Within r²SCAN+rVV10, NdPd3H4 (P-421m) is found to have a volume of 11 Å³/atom.
LaCoO3 (lanthanum cobaltite) (P-1) was studied in r²SCAN+U, where its volume equals 11 Å³/atom. Experiment gives LaCoO3 (Pm-3m) a volume of 11.15 Å³/atom (diffraction).